Computed values

According to HSE06, monoclinic MnCdSeTe (Cm) (-1.5% uniaxial strain along [100]) has a maximum local spin moment of 4.283 μ_B.
According to LDA, NbTi3O8 (C2/m) has a maximum local spin moment of 0.000 μ_B.
According to GGA-PBE, Cs3CuF5 (P4/mbm) (+3% uniaxial strain along [110]) has a maximum local spin moment of 0.665 μ_B, a strain-induced change in total energy of 1.231 meV atom⁻¹ and a uniaxial tensile stress (negative in compression) of 0.692 GPa.
At the PBE+U+D3(BJ) level, trigonal Zn₃CuO₄ (P3m1) (on the lattice of CdZn3O4) (remark: doubtful: the run may have ended in a false, metastable or unconverged electronic or spin state) shows a maximum local spin moment of 0.003 μ_B.
According to GGA-PBE, monoclinic GaMnS₂I (P2/m) (on the lattice of MnGaSe2I) has a maximum local spin moment of 4.444 μ_B.
At the LDA level, rhombohedral VCl₃ (R3̄) (+1% biaxial strain in the (0001) plane) (remark: not the ground state) shows a maximum local spin moment of 1.718 μ_B.
According to r²SCAN, RbKCrF6 (P63mc) has a maximum local spin moment of 1.950 μ_B.
According to GGA-PBE, monoclinic FeZr₂Se₂S₂ (Cm) (+0.5% biaxial strain in the (001) plane) has a maximum local spin moment of 2.246 μ_B, a strain-induced change in total energy of 0.350 meV atom⁻¹ and an average in-plane stress (tensile positive) of 0.588 GPa.
At the PBEsol+U level, ilmenite-type TiMnO₃ shows a maximum local spin moment of 4.580 μ_B. As measured, TiMnO3 (R-3) has an ordered moment of 4.55 μB (for Mn, at 4.2 K, by neutron diffraction).
At the PBE+U level, monoclinic Cr₂Ti₄K₂O₁₃ (C2/m) shows a maximum local spin moment of 2.430 μ_B.
According to r²SCAN, clinopyroxene FeCaSi₂O₆ has a maximum local spin moment of 3.681 μ_B.
According to r²SCAN, FeNiGeO4 (Pnma) has a maximum local spin moment of 3.640 μ_B.
According to GGA-PBEsol, rhombohedral Mn₃ZnO₇ (R3̄) (-1% biaxial strain in the (0001) plane) has a maximum local spin moment of 2.393 μ_B, a strain-induced change in total energy of 2.563 meV atom⁻¹ and an average in-plane stress (tensile positive) of -3.494 GPa.
According to HSE06, a nanosheet of VS₂ (remark: doubtful: the run may have ended in a false, metastable or unconverged electronic or spin state) has a maximum local spin moment of 1.159 μ_B.
At the PBE+U level, orthorhombic MnNiAgO₄ (Imma) shows a maximum local spin moment of 3.270 μ_B.
At the PBE+U level, trigonal VLi₂OF₅ (P3₁) shows a maximum local spin moment of 0.000 μ_B.
According to r²SCAN, orthorhombic FeMnAg₂F₇ (Imma) has a maximum local spin moment of 4.530 μ_B.
According to rev-vdW-DF2, monoclinic MnBr₂ (C2/m) (at 1 GPa) has a maximum local spin moment of 4.356 μ_B. When MnBr2 (trigonal, P-3m1) at ambient pressure is measured, the ordered moment is 5 μB (for Mn, 1.35 K).
According to GGA-PBE, hexagonal CoOs₄Ti₆Hf₃ (P6₃/mmc) has a maximum local spin moment of 0.000 μ_B.
At the GGA-PBEsol level, MnSe (Cmc21) (-2% uniaxial strain along [010]) shows a maximum local spin moment of 3.907 μ_B, a strain-induced change in total energy of 0.931 meV atom⁻¹ and a uniaxial tensile stress (negative in compression) of -0.533 GPa.
According to PBE+U, orthorhombic VNbO₅ (Pnma) has a maximum local spin moment of 0.000 μ_B.
According to r²SCAN, K4CrPtF12 (R-3m) (+0.5% biaxial strain in the (0001) plane) has a maximum local spin moment of 1.650 μ_B, a strain-induced change in total energy of 0.097 meV atom⁻¹ and an average in-plane stress (tensile positive) of 0.178 GPa.
At the WC level, tetragonal Gd₂O₂S (I4/mmm) shows a maximum local spin moment of 6.880 μ_B. Measurements on Gd2O2S (P-3m1) find an ordered moment of 6.78 μB (powder, for Gd, 1.8 K, magnetisation plateau above 12 T).
At the GGA-PBEsol level, monoclinic Mn₃Li₃SbO₈ (C2/m) (+3.6% biaxial strain in the (001) plane) shows a maximum local spin moment of 4.331 μ_B, a strain-induced change in total energy of 13.20 meV atom⁻¹ and an average in-plane stress (tensile positive) of 5.518 GPa.